DFT results

Within HSE, SC16 GaAs (Pa-3) (+2% uniaxial strain along [110], other dimensions held) is found to have a calculated band gap of 0.0 eV. Experimentally, unstrained GaAs (phase not stated) has a band gap of 1.4 eV (direct, absorption edge).

Nb₂Ge (I4/mcm) was studied in HSEsol, where its calculated band gap equals 0.0 eV. Measurements on Nb2Ge (phase not stated) find a band gap of 0 eV (a metal, no gap).

Within QSGW, delafossite ScCuO₂ (R-3m) is found to have a calculated band gap of 4.8 eV. As measured, it has an optical gap of 3.88 eV (3-layer polytype, powder, UV-vis absorption spectra).

LuZrSi₂ (Amm2) was studied in HSE, where its calculated band gap equals 0.0 eV.

Within HSE, Hg₂CdSTe₂ (I-4m2) (on the lattice of Hg2ZnSTe2) is found to have a calculated band gap of 0.7 eV.

Co2Pd2Ni3 (R3m) was studied in r²SCAN, where its calculated band gap equals 0.0 eV.

Ag₂CdZn₃Ga₂S₈ (P1) was studied in GLLB-SC, where its calculated band gap equals 2.8 eV.

Within GW (G0W0@PBE), D022 NbAl₃ is found to have a calculated band gap of 0.0 eV. Experiment gives NbAl3 (tI8 (Al3Ti type), I4/mmm) a band gap of 0 eV (a metal, no gap).